{"formula": "langasite-type Ca3Al3Si2NbO14", "case": "Ge on the Al site (Ge_Al), 1-in-6 replacement", "xc": "HSE06", "calculated largest energy gap near the Fermi level [eV]": 4.441, "calculated energy gap between occupied and unoccupied states [eV]": 0.484, "total spin moment per cell [Bohr magnetons]": 1, "maximum spin magnetic moment on a single atom [Bohr magnetons]": 0.240}
{"formula": "Ge7Si3", "sg": "I-4m2", "case": "neutral Si monovacancy (V_Si) (site 1 of 2), calculated in a cell of 50 atoms", "xc": "HSE06", "remark": "doubtful", "calculated largest energy gap near the Fermi level [eV]": 0.505, "total spin moment per cell [Bohr magnetons]": 0.250, "maximum spin magnetic moment on a single atom [Bohr magnetons]": 0.020}
{"formula": "La2Sn2O7", "sg": "Fd-3m", "xc": "HISS", "calculated largest energy gap near the Fermi level [eV]": 5.330, "calculated energy gap between occupied and unoccupied states [eV]": 5.330, "measured": "band gap = 4.5 eV (pyrochlore)"}
{"formula": "SrYAgSe3", "sg": "C2/m", "xc": "DD-RSH-CAM", "calculated largest energy gap near the Fermi level [eV]": 1.770, "calculated energy gap between occupied and unoccupied states [eV]": 1.770}
{"formula": "Ga7P3As4", "sg": "R3m", "xc": "r2SCAN+D4", "calculated largest energy gap near the Fermi level [eV]": 1.283, "calculated energy gap between occupied and unoccupied states [eV]": 1.283}
{"formula": "Y2C3N6", "sg": "C2/m", "case": "substitutional Mn on the Y site, 25% Mn", "xc": "HSE06", "calculated largest energy gap near the Fermi level [eV]": 1.775, "calculated energy gap between occupied and unoccupied states [eV]": 0.517, "total spin moment per cell [Bohr magnetons]": 4, "maximum spin magnetic moment on a single atom [Bohr magnetons]": 3.803}
{"formula": "In3PAs2", "sg": "Pm", "xc": "r2SCAN", "calculated largest energy gap near the Fermi level [eV]": 0.353, "calculated energy gap between occupied and unoccupied states [eV]": 0.353, "measured": "In3PAs2 (alloy, F-43m): band gap = 0.7 eV (0 K, transmission edge and photoluminescence)"}
{"formula": "Al7NAs6", "sg": "R3", "case": "neutral Al monovacancy (V_Al) (site 3 of 3), calculated in a cell of 42 atoms", "xc": "HSE06", "remark": "doubtful: the step to a band edge, which was taken from another method's bands, may not hold here", "calculated largest energy gap near the Fermi level [eV]": 0.491}
{"formula": "rock-salt MgSe", "case": "Nb on the Mg site (Nb_Mg), 1-in-16 replacement", "xc": "GW (G0W0 from HSE06)", "calculated largest energy gap near the Fermi level [eV]": 1.591, "calculated energy gap between occupied and unoccupied states [eV]": 1.201, "measured": "undoped MgSe (zinc blende, F-43m): band gap = 4.05 eV (300 K)"}
{"formula": "Sc2GeSb2Te7", "sg": "P-3m1", "case": "P on the Te site (P_Te) (next to 3 Sc), 1-in-21 replacement", "xc": "HSE06", "calculated largest energy gap near the Fermi level [eV]": 0.715, "calculated energy gap between occupied and unoccupied states [eV]": 0.000}
{"formula": "BaAs2P", "sg": "C2/m", "xc": "HSE06", "calculated largest energy gap near the Fermi level [eV]": 0.951, "calculated energy gap between occupied and unoccupied states [eV]": 0.951}
{"formula": "KAcCl4", "sg": "P4/mmm", "xc": "HSE06", "calculated largest energy gap near the Fermi level [eV]": 5.844, "calculated energy gap between occupied and unoccupied states [eV]": 5.844}
{"formula": "corundum-type Ga2O3", "case": "Se on the O site (Se_O), 1-in-24 replacement", "xc": "PBEsol", "calculated largest energy gap near the Fermi level [eV]": 1.614, "calculated energy gap between occupied and unoccupied states [eV]": 1.614, "measured": "undoped Ga2O3 (α, corundum, R-3c): band gap = 5.1 eV"}
{"formula": "HgZn3S4", "sg": "Pm", "case": "Te on the S site (Te_S) (site 5 of 8), 1-in-16 replacement", "xc": "HSE06", "calculated largest energy gap near the Fermi level [eV]": 1.720, "calculated energy gap between occupied and unoccupied states [eV]": 1.720}
{"formula": "CuZn2P2O8", "sg": "P-1", "case": "Ga on the Zn site (Ga_Zn), 1-in-4 replacement", "xc": "DD-r2SCANH", "calculated largest energy gap near the Fermi level [eV]": 1.922, "calculated energy gap between occupied and unoccupied states [eV]": 1.062, "total spin moment per cell [Bohr magnetons]": 1, "maximum spin magnetic moment on a single atom [Bohr magnetons]": 0.810}
{"formula": "MgSiO3 post-perovskite", "sg": "Cmcm", "case": "C on the O site (C_O) (site 2 of 2), 1-in-36 replacement", "xc": "r2SCAN", "calculated largest energy gap near the Fermi level [eV]": 2.632, "calculated energy gap between occupied and unoccupied states [eV]": 2.226, "measured": "undoped MgSiO3 (enstatite, Pbca): band gap = 8.8 eV (300 K, normal-incidence specular reflectance)"}
{"formula": "CsMgTlF4", "sg": "I4mm", "case": "neutral F monovacancy (V_F) (2-fold site), calculated in a cell of 35 atoms", "xc": "HSE06", "calculated largest energy gap near the Fermi level [eV]": 4.067, "calculated energy gap between occupied and unoccupied states [eV]": 0.603, "total spin moment per cell [Bohr magnetons]": 1, "maximum spin magnetic moment on a single atom [Bohr magnetons]": 0.049}
{"formula": "Al2Te3", "sg": "I4_1md", "xc": "HISS", "calculated largest energy gap near the Fermi level [eV]": 2.745, "calculated energy gap between occupied and unoccupied states [eV]": 2.745, "measured": "Al2Te3 (phase not stated): band gap = 2.4 eV"}
{"formula": "ScIn2AlN4", "sg": "R-3m", "case": "neutral In-on-Sc antisite (In_Sc), calculated in a cell of 32 atoms", "xc": "HSEsol", "calculated largest energy gap near the Fermi level [eV]": 2.512, "calculated energy gap between occupied and unoccupied states [eV]": 2.512}
{"formula": "Sr6SeTe5", "sg": "C2/m", "case": "neutral Se-on-Te antisite (Se_Te) (site 3 of 3), calculated in a cell of 36 atoms", "xc": "TPSS", "calculated largest energy gap near the Fermi level [eV]": 1.874, "calculated energy gap between occupied and unoccupied states [eV]": 1.874}
{"formula": "Ag4HgGe2S7", "sg": "Cc", "case": "Si on the Ge site (Si_Ge) (site 1 of 2), 1-in-4 replacement", "xc": "r2SCAN", "calculated largest energy gap near the Fermi level [eV]": 0.994, "calculated energy gap between occupied and unoccupied states [eV]": 0.994}
{"formula": "PtS", "sg": "P4_2/m", "xc": "SCAN+rVV10", "calculated largest energy gap near the Fermi level [eV]": 0.382, "calculated energy gap between occupied and unoccupied states [eV]": 0.382, "measured": "PtS (P42/mmc): optical gap = 0.8 eV (298 K)"}
{"formula": "wolframite-type GaTaO4", "sg": "P2/c", "case": "Hg on the Ga site (Hg_Ga), 1-in-4 replacement", "xc": "DD-RSH-CAM", "calculated largest energy gap near the Fermi level [eV]": 4.081, "calculated energy gap between occupied and unoccupied states [eV]": 0.000, "measured": "undoped GaTaO4 (P2/c): band gap = 4.61 eV (powder, diffuse reflectance)"}
{"formula": "MgHg3Zn2S6", "sg": "Cm", "xc": "GW (G0W0 from r2SCAN)", "calculated largest energy gap near the Fermi level [eV]": 1.481, "calculated energy gap between occupied and unoccupied states [eV]": 1.481}
{"formula": "ZrS2", "sg": "P63mc", "xc": "PBE0", "calculated largest energy gap near the Fermi level [eV]": 2.443, "calculated energy gap between occupied and unoccupied states [eV]": 2.443, "measured": "ZrS2 (C6, P-3m1): band gap = 1.68 eV (indirect)"}
{"formula": "InGaAsSb", "sg": "Pmn2_1", "case": "neutral Sb-on-As antisite (Sb_As), calculated in a cell of 32 atoms", "xc": "r2SCAN0+SOC", "calculated largest energy gap near the Fermi level [eV]": 0.775, "calculated energy gap between occupied and unoccupied states [eV]": 0.775}
{"formula": "chalcopyrite ZnSiAs2", "sg": "I-42d", "case": "Ru substituting for Si, 1 in 8", "xc": "HSE06", "calculated largest energy gap near the Fermi level [eV]": 1.150, "calculated energy gap between occupied and unoccupied states [eV]": 1.150, "measured": "undoped ZnSiAs2 (chalcopyrite, I-42d): band gap = 1.7 eV (300 K, direct)"}
{"formula": "Ga5AlN2P4", "sg": "Cm", "case": "neutral P-on-Ga antisite (site 5 of 5), 36-atom cell", "xc": "r2SCAN", "calculated largest energy gap near the Fermi level [eV]": 0.361, "calculated energy gap between occupied and unoccupied states [eV]": 0.361}
{"formula": "BeHg6Te7", "sg": "R3", "case": "neutral interstitial Be (Be_i), calculated in a cell of 28 atoms", "xc": "B3PW91", "remark": "doubtful", "calculated largest energy gap near the Fermi level [eV]": 0.798, "calculated energy gap between occupied and unoccupied states [eV]": 0.798}
{"formula": "Cu2CoCrO4", "sg": "C2/m", "case": "Ga on the Cr site (Ga_Cr), 1-in-4 replacement", "xc": "r2SCAN", "calculated largest energy gap near the Fermi level [eV]": 1.267, "calculated energy gap between occupied and unoccupied states [eV]": 1.267}
{"formula": "chalcopyrite AgGaSe2", "case": "Cu on the Ag site (Cu_Ag), 1-in-10 replacement", "xc": "HSE06", "calculated largest energy gap near the Fermi level [eV]": 1.363, "calculated energy gap between occupied and unoccupied states [eV]": 1.363, "measured": "undoped AgGaSe2 (chalcopyrite, I-42d): band gap = 1.83 eV (300 K)"}
{"formula": "double perovskite Ba2YOsO6", "case": "Hf on the Y site (Hf_Y), 1-in-4 replacement", "xc": "HSE06", "remark": "not the ground state; doubtful", "calculated largest energy gap near the Fermi level [eV]": 0.356, "total spin moment per cell [Bohr magnetons]": 1}